DFT results

formula & space group & case & measured & functional & remark & result \\
\hline
BaLaAgS$_{3}$ & P2$_{1}$/m, no. 11 & neutral sulfur antisite on the silver site (S$_{Ag}$), 24-atom cell, from the pure elements & - & PBEsol+D3(BJ) & doubtful: it includes the strain energy of another functional's geometry & defect formation energy 0.79 eV \\
ZrPt2Si2 & Fmmm & - & - & r2SCAN meta-GGA & doubtful: the cells may differ in a second way, such as a distortion that only some of them made, so their differences needn't come from the stated change & unit-cell parameter a 5.522 Å; unit cell dimension b 5.807 Å; lattice constant c 10.04 Å \\
(11$\bar{2}$0)-oriented BaSrBiAt surface & R3m, no. 160 & 7.5 Å film & - & sX-LDA & - & theoretical lowest direct band-gap energy E$_{dir}$ 0.478 eV \\
Cr$_{2}$ZrS$_{4}$ & C2/m, no. 12 & - & - & DFT (PBEsol) & - & electronic density of states near the Fermi level (within about 0.2 eV) 0.430 states/eV per atom; spin polarisation in the vicinity of the Fermi level 7.97 %; Voigt–Reuss–Hill shear modulus 53.52 GPa; modulus of elasticity (Hill average) 134.4 GPa; largest atomic spin magnetic moment 2.603 μ_B; ν$_{VRH}$ 0.256 \\
(100)-oriented AgAl$_{3}$ surface & Pmmn, no. 59 & 8.7 Å film & - & MACE-MPA-0 (machine-learned potential) & - & E$_{surf}$ 0.84 J m-2 \\
SrNi$_{2}$TeO$_{6}$ & R3, no. 146 & neutral tellurium vacancy (V$_{Te}$), 40-atom cell & - & r2SCAN+rVV10 & doubtful: a label or description may not fit the structure that was computed & theoretical width of the largest electronic gap close to E$_{F}$ 0.566 eV; theoretical HOMO-LUMO energy gap ΔE$_{HL}$ 0.000 eV \\
Cu$_{2}$CoCrO$_{4}$ & C2/m, no. 12 & chlorine-for-oxygen substitution (Cl$_{O}$) (next to 3 Co and 1 Cu), 1 in 16 & - & DFT (PBEsol) & - & largest atomic spin magnetic moment 2.383 μ_B \\
Ga3Al2As5 & I-4m2 & (100) surface, 8.0 Å film & Al0.40Ga0.60As (alloy, F-43m): band gap 1.92 eV (film, 296 K, band-edge photoluminescence peak energy, composition by AES) & r2SCAN meta-GGA & - & theoretical lowest direct band-gap energy E$_{dir}$ 1.747 eV \\
YScAsTe & R3m & (11-20) surface, 4.0 Å film & - & r2SCAN meta-GGA & - & average nearest-neighbor distance 2.665 Å; separation of the film's two opposite outermost atomic planes 3.156 Å; shortest interatomic distance d$_{min}$ 2.545 Å \\
(010)-oriented Cs$_{2}$NiPo$_{2}$ surface & Immm, no. 71 & 8.4 Å film & - & HSE12 & doubtful: it includes the strain energy of another functional's geometry & E$_{surf}$ 0.29 J m-2 \\
LaZnPS & R$\bar{3}$m, no. 166 & - & - & MACE-MPA-0 (machine-learned potential) & - & frequency of the lowest Γ-point optical mode (negative values denote imaginary frequencies) 59.90 cm-1 \\
Ba2Au2Sn & Immm & (100) surface, 7.1 Å film & - & r2SCAN meta-GGA & - & E$_{surf}$ 0.60 J m-2 \\
(11$\bar{2}$0)-oriented SrVZnF$_{6}$ surface & P312, no. 149 & 8.1 Å film & - & HISS & doubtful: it includes the strain energy of another functional's geometry & E$_{surf}$ 0.63 J m-2 \\
(11$\bar{2}$0)-oriented MgHfAs$_{2}$ surface & R$\bar{3}$m, no. 166 & 11.4 Å film & - & SevenNet-l3i5 (machine-learned potential) & - & E$_{surf}$ 0.91 J m-2 \\
(001)-oriented Ta$_{2}$Pt$_{4}$Ni$_{3}$ surface & C2/m, no. 12 & 15.1 Å film & - & HISS & doubtful: it includes the strain energy of another functional's geometry & E$_{surf}$ 2.62 J m-2 \\
(110)-oriented β-ZnMoO$_{4}$ surface & - & 10.8 Å film & bulk ZnMoO4 (wolframite, P2/c): band gap 3.22 eV & HSE06 hybrid DFT & - & theoretical lowest direct band-gap energy E$_{dir}$ 4.152 eV \\
WMoS$_{2}$Te$_{2}$ & R3m, no. 160 & - & - & r2SCAN+rVV10 & - & unit-cell parameter a 3.351 Å; lattice constant c 40.23 Å \\
(100)-oriented MoRu$_{4}$Al$_{3}$ surface & I4/mmm, no. 139 & 10.6 Å film & - & DFT (PBEsol) & - & E$_{surf}$ 2.69 J m-2 \\
VMo2S4 & P-1 & W substituting for Mo, 1 in 8 & - & DFT (PBEsol) & - & total spin magnetic moment of the cell 0.048 μ_B \\
MnCo$_{3}$ & P$\bar{6}$m2, no. 187 & - & Co0.75Mn0.25 (alloy, Fm-3m): ordered moment 0.6 μB (for Co, average moment) & HSE06 hybrid DFT & - & electronic density of states near the Fermi level (within about 0.2 eV) 0.423 states/eV per atom; spin polarisation in the vicinity of the Fermi level -54.20 %; largest atomic spin magnetic moment 3.428 μ_B \\
TiTaWMo & F$\bar{4}$3m, no. 216 & - & - & r2SCAN meta-GGA & - & electronic density of states near the Fermi level (within about 0.4 eV) 1.162 states/eV per atom \\
CsHg$_{2}$GaSe$_{4}$ & - & (001)-oriented film, about 9 Å thick (on the ordered crystal's own axes) & - & HISS & - & VBM depth below vacuum 6.47 eV \\
WP$_{2}$ & Cmc2$_{1}$, no. 36 & sodium-for-tungsten substitution (Na$_{W}$), 1 in 12 & - & r2SCAN+SOC & - & electronic density of states near the Fermi level (within about 0.4 eV) 0.218 states/eV per atom \\
(110)-oriented Pd$_{3}$NiCu$_{2}$ surface & P4/mmm, no. 123 & 6.2 Å film & - & DFT (PBEsol) & - & electronic density of states near the Fermi level (within about 0.2 eV) 0.981 states/eV per atom; spin polarisation in the vicinity of the Fermi level -61.52 %; largest atomic spin magnetic moment 0.997 μ_B \\